First-principles data

CSi5 [C2/m] by PET-OMAD-S (machine-learned potential) => mean atomic volume 16.8 Å3/atom
B1 PbTe by r2SCAN => calculated electronic band gap 0.99 eV; vs observed: band gap 0.32 eV (rock salt, 300 K, earlier experiment)